First-principles data

r²SCAN gives CeCuPH [P3̄m1, #164] an occupied P 3p band centre relative to EF of -3.38 eV, an electron occupation of the 1s subshell per hydrogen atom of 1.2 and an occupied H 1s band centre relative to EF of -5.11 eV. r²SCAN gives TiWAs₄ [Cm, #8] a C44 of 121 GPa, a C55 of 95.5 GPa, a C66 of 89.4 GPa, a C15 of 3.9 GPa, a C25 of 15.5 GPa and a C35 of -10.0 GPa. r2SCAN+rVV10 predicts that TlDySe₂ [R3̄m, #166] has a ΔE(VB1–VB2) of 1.01 eV. r²SCAN predicts that FePdPt₂ [R3m, #160] has an E_f of -0.19 eV/atom. r²SCAN gives ZrCo₂Ge₂ [I4/mmm, #139] an ε2^inter(3 eV) of 14 and an ε2^inter(5 eV) of 13. r2SCAN+U predicts that AgMn(PO₄)₂ [C2/m, #12] (remark: elastically unstable) has a C44 of -35.3 GPa, a C55 of 79.4 GPa, a C66 of 46.2 GPa, a C15 of 43.0 GPa, a C25 of 23.7 GPa and a C35 of 25.8 GPa. r2SCAN+rVV10 predicts that Cs₃Y₂NpS₆ [C2/m, #12] has an electron effective mass along the b axis of 0.45 m₀, an electron effective mass along a of 0.45 m₀ and an effective electron mass along c* of 0.60 m₀. r2SCAN+rVV10 gives VSe2 [R3m] an electron occupation of the 3d subshell per vanadium atom of 3.8, an occupied V 3d band center relative to the valence band maximum of -2.16 eV, an electron occupation of the 4p subshell per selenium atom of 4.4 and an occupied Se 4p band center relative to the valence band maximum of -3.01 eV. r²SCAN gives CrFe₂GaC [P4/mmm, #123] a bulk resistivity times mean free path along the axis where the product is largest of 18.2 ×10⁻¹⁶ Ω m² and a charge-current spin polarization Pj of -8 %. r²SCAN gives ZrCuIn₂ [P4/mmm, #123] a mean Bader atomic volume of zirconium of 16.1 Å3, a mean Bader atomic volume of copper of 17.3 Å3 and a mean Bader atomic volume of indium of 22.1 Å3. r2SCAN+rVV10 shifted to the HSE06 gap predicts that Sr₈As₃PBr₄ [R3̄m, #166] has a calculated onset energy in excess of the band gap Eg of 0.16 eV, an energy at which direct absorption first reaches 10 per micrometre of 2.56 eV, a direct optical absorption coefficient α at λ = 589 nm of 0.15 per μm and a limiting efficiency of a 0.5-micrometre-thick solar cell based on the direct absorption spectrum of 17.3 %. r²SCAN predicts that the 193Ir Mössbauer parameters of KBa₂IrO₄ [I4/mmm, #139] has an isomer shift (IS) at the Ir site relative to Ir metal of 0.92 mm/s. r²SCAN predicts that Sc2Pd9Sb [P4/mmm] has a mean atoms-in-molecules (AIM) charge on Sc of 1.67 e, a mean atoms-in-molecules (AIM) charge on Pd of -0.45 e and a mean atoms-in-molecules (AIM) charge on Sb of 0.68 e. r2SCAN+U gives K4InPu3O12 [P-1] a mean Bader atomic volume of potassium of 17.8 Å3, a mean Bader atomic volume of indium of 12.2 Å3, a mean Bader atomic volume of plutonium of 14.0 Å3 and a mean Bader atomic volume of oxygen of 14.7 Å3. r²SCAN gives Y₃Fe₇B₂ [R3̄m, #166] a C11 of 212 GPa, a C12 of 57.0 GPa, a C13 of 72.3 GPa, a C33 of 241 GPa, a C44 of 73.7 GPa and a C14 of 3.4 GPa. r²SCAN predicts that LaYNi₄Sn₂ [P6̄m2, #187] has a Sn-site Vzz of 14.6 ×10²¹ V/m² and a η of the EFG at Sn of 0.00. r²SCAN gives LaMgPd₂Ge₂ [P3̄m1, #164] an E_f of -0.82 eV/atom. r²SCAN predicts that MgMnRhCu [I4̄m2, #119] has a mean atoms-in-molecules (AIM) charge on Mg of 1.58 e, a mean atoms-in-molecules (AIM) charge on Mn of 0.53 e, a mean atoms-in-molecules (AIM) charge on Rh of -1.51 e and a mean atoms-in-molecules (AIM) charge on Cu of -0.60 e. r2SCAN+rVV10 predicts that FrPaCl₆ [R3̄m, #166] has a Fr-site Vzz of 7.94 ×10²¹ V/m², a η of the EFG at Fr of 0.00, a Pa-site Vzz of -4.59 ×10²¹ V/m², a η of the EFG at Pa of 0.00, a Cl-site Vzz of 3.16 ×10²¹ V/m² and a η of the EFG at Cl of 0.52. r2SCAN+rVV10 gives Rb2Mg5Sb4 [Cmcm] a Rb-site Vzz of 2.82 ×10²¹ V/m², a η of the EFG at Rb of 0.23, a Rb NQCC (absolute value) of 9.09 MHz and a highest nuclear quadrupole resonance frequency of rubidium of 4.59 MHz. r²SCAN gives SC16 GaAs [Pa-3] a modulus of rigidity of 51.6 GPa, a Young's modulus of 124 GPa, a Poisson's ratio (μ) of 0.20, a D_calc of 5.70 g/cm3, a bulk modulus −V(∂P/∂V) of 68.2 GPa and a universal elastic anisotropy (AU) of 0.00. Experiment gives GaAs (F-43m) a shear modulus of 46.6 GPa, a Poisson's ratio of 0.24, a density of 5.32 g/cm³ (semi-insulating) and a bulk modulus of 74.8 GPa. Experiment gives GaAs (zincblende, F-43m) a Young's modulus of 120.4 GPa (isotropic polycrystal average). r²SCAN gives LaIrGa₂Al₄ [P4/mmm, #123] an average volume per atom of 18.8 Å³ per atom. r2SCAN+U predicts that CaLaCrVO₆ [Pc, #7] has a V-site Vzz of 7.30 ×10²¹ V/m², a η of the EFG at V of 0.18, a V NQCC (absolute value) of 9.17 MHz and a highest nuclear quadrupole resonance frequency of vanadium of 1.96 MHz. r²SCAN predicts that Rb₂MgBe₂Se₄ [C2/m, #12] has an average volume per atom of 24.1 Å³ per atom.